Computed values

revPBE+D3(BJ) predicts that tetragonal Ag2InGaSe4 (#82) has a mean atomic volume of 26.8 Å³ per atom.
MACE-MPA-0 (machine-learned potential) gives orthorhombic P2Te3 (#62) a mean atomic volume of 30.3 Å³ per atom.
r²SCAN gives RuO2 (Pa-3) a mean atomic volume of 9.4 Å³ per atom. Measurements on RuO2 (P42/mnm) find a volume of 10.45 Å³/atom (diffraction).
DFT-LDA gives TiGaSb (Fdd2) a mean atomic volume of 17.7 Å³ per atom.
PET-MAD-S 1.6 (machine-learned potential) predicts that rhombohedral Al8P4SbAs3 (#160) has a mean atomic volume of 22.5 Å³ per atom.
PW91 gives monoclinic Ga2Al2P3As (#8) a mean atomic volume of 21.9 Å³ per atom.
PBE+D3(BJ) predicts that YTaBr7Cl (P1) has a mean atomic volume of 32.1 Å³ per atom.
MACE-MPA-0 (machine-learned potential) predicts that ZrO2 (Pca21) has a mean atomic volume of 11.8 Å³ per atom. In experiments on it, the volume is 11.28 Å³/atom (diffraction).
RPBE gives cubic GeTe (#225) a mean atomic volume of 27.7 Å³ per atom. When it is measured, the volume is 27.16 Å³/atom (diffraction).
SevenNet-0 (machine-learned potential) gives tetragonal LiCoO2 (#123) a mean atomic volume of 8.7 Å³ per atom. As measured, LiCoO2 (R-3m) has a volume of 8.04 Å³/atom (298 K, diffraction).
SevenNet-0 (machine-learned potential) gives monoclinic In16Se11S (#6) (remark: doubtful: it relaxed to a cell whose proportions differ from the given one's by over 8%) a mean atomic volume of 29.3 Å³ per atom.
MEAM (force field) predicts that hcp Y (P63/mmc) has a mean atomic volume of 33.2 Å³ per atom. In experiments on it, the volume is 33.79 Å³/atom (diffraction).
GGA-PBEsol predicts that rhombohedral NaCoOTe (#160) has a mean atomic volume of 15.6 Å³ per atom.
GGA-PBE predicts that orthorhombic Zn2CdO3 (#36) has a mean atomic volume of 13.7 Å³ per atom.
rev-vdW-DF2 gives monoclinic MoReSe4 (#8) a mean atomic volume of 20.3 Å³ per atom.
EAM (force field) predicts that tetragonal TaMo5 (#123) has a mean atomic volume of 15.9 Å³ per atom.
vdW-DF2 predicts that cubic CaSnO3 has a mean atomic volume of 14.4 Å³ per atom. In experiments on it, the volume is 12.28 Å³/atom (diffraction).
PET-OMAD-S (machine-learned potential) predicts that cubic IrInBi (#216) has a mean atomic volume of 22.7 Å³ per atom.
SevenNet-0 (machine-learned potential) predicts that NiAs-type IrSn (#194) has a mean atomic volume of 20.1 Å³ per atom. Measurements on it find a volume of 19.05 Å³/atom (diffraction).
SevenNet-l3i5 (machine-learned potential) gives orthorhombic CsKS3 (#36) a mean atomic volume of 32.5 Å³ per atom.
GGA-PBEsol predicts that kappa-Fe3AlC (remark: doubtful) has a mean atomic volume of 10.1 Å³ per atom.
GFN1-xTB (tight binding) gives monoclinic Ga3AlN4 (#8) a mean atomic volume of 12.8 Å³ per atom.
r²SCAN predicts that cubic spinel CdIn2O4 has a mean atomic volume of 13.9 Å³ per atom. As measured, it has a volume of 13.75 Å³/atom (diffraction).
PET-OMAD-S (machine-learned potential) gives ZrGa2-type TiAl2 a mean atomic volume of 15.6 Å³ per atom. Experimentally, it has a volume of 16.09 Å³/atom (diffraction).